## SrHgCl (P4/nmm, #129)
r²SCAN+rVV10 results
volume per atom: 27.5 Å³/atom

## ThAl2 (I41/amd)
r2SCAN results
volume per atom: 23.6 Å³/atom
measured: ThAl2 (P6/mmm): volume = 23.13 Å³/atom (diffraction)